Computed values

| Compound | Space group | Case | Theory | Remark | Volume [Å³/atom] | lab value |
|---|---|---|---|---|---|---|
| monoclinic ordered PdTe0.5Se1.5 | Pc | -3% biaxial strain in the (001) plane | rev-vdW-DF2 | - | 21 | - |
| monoclinic Ge2Bi2Te5 | Cm | +0.75% uniaxial strain along [100] | PBEsol | - | 31 | - |
| orthorhombic NbVO4 | Cmmm | +1.5% biaxial strain in the (001) plane | PBEsol | not the ground state | 11 | - |
| rhombohedral CrTiCN | R3m | - | PET-OMat-S (machine-learned potential) | - | 9 | - |
| cubic Ca2TiSiO6 | Fm-3m | +4.5% biaxial strain in the (001) plane | r2SCAN+D3(BJ) | - | 11 | unstrained Ca2TiSiO6 (Fm-3m): volume = 10.17 Å³/atom (diffraction) |
| tetragonal ordered Cs0.5Li0.5CuI3 | I-4m2 | at 1.5 GPa | r2SCAN | - | 34 | - |
| orthorhombic Li2SrTaNbO7 | Cmmm | - | PBEsol | - | 12 | - |
| Li5BiO | F-43m | at 4 GPa | PET-OMAD-S+D3(BJ) (machine-learned potential) | - | 14 | - |
| orthorhombic ordered In0.5Al0.5As0.25Sb0.75 | Pmm2 | - | PET-OMat-S (machine-learned potential) | - | 31 | - |
| orthorhombic PbHg2Zn2S5 | Imm2 | - | PBE | - | 25 | - |
| orthorhombic AgAu2 | Cmcm | -0.5% biaxial strain in the (001) plane | PET-MAD-S 1.6 (machine-learned potential) | - | 18 | - |
| tetragonal PbBi2Te4 | I-4m2 | - | PW91 | - | 37 | - |
| hexagonal KLiSO4 | - | - | MACE-MPA-0 (machine-learned potential) | - | 15 | volume = 14.12 Å³/atom (diffraction) |
| trigonal VWN2 | P-3m1 | - | SCAN | - | 9 | - |
| rhombohedral WTiCSi | R3m | - | PBE | - | 13 | - |
| orthorhombic PbBr2 | Pnma | +1% uniaxial strain along [100] | rev-vdW-DF2 | - | 37 | - |
| trigonal CdAl2SnO6 | P-3m1 | +1.5% biaxial strain in the (0001) plane | LDA | - | 11 | - |
| monoclinic ordered W0.8Mo0.2N | Cm | at 4 GPa | revPBE | - | 10 | - |
| tetragonal BaFe2As2 | - | +0.8% uniaxial strain along [001] | PET-OMat-S (machine-learned potential) | - | 20 | unstrained BaFe2As2 (I4/mmm): volume = 20.43 Å³/atom (293 K, diffraction) |
| Zn | I-43d | - | LDA | - | 14 | Zn (P63/mmc): volume = 15.21 Å³/atom (diffraction) |
| nickeline (NiAs) | - | -2.4% biaxial strain in the (0001) plane | LDA | - | 13 | unstrained NiAs (P63/mmc): volume = 14.07 Å³/atom (diffraction) |
| α-Si3N4 | P31c | - | PET-MAD-S 1.6+D3(BJ) (machine-learned potential) | - | 10 | volume = 10.49 Å³/atom (diffraction) |
| rutile GeO2 | - | +1.5% biaxial strain in the (001) plane | rigid-ion Morse (force field) | - | 10 | unstrained GeO2 (P42/mnm): volume = 9.22 Å³/atom (diffraction) |
| quartz (SiO2) | P3221 | -1% biaxial strain in the (0001) plane | PBE | - | 12 | unstrained SiO2 (P3121): volume = 12.62 Å³/atom (diffraction) |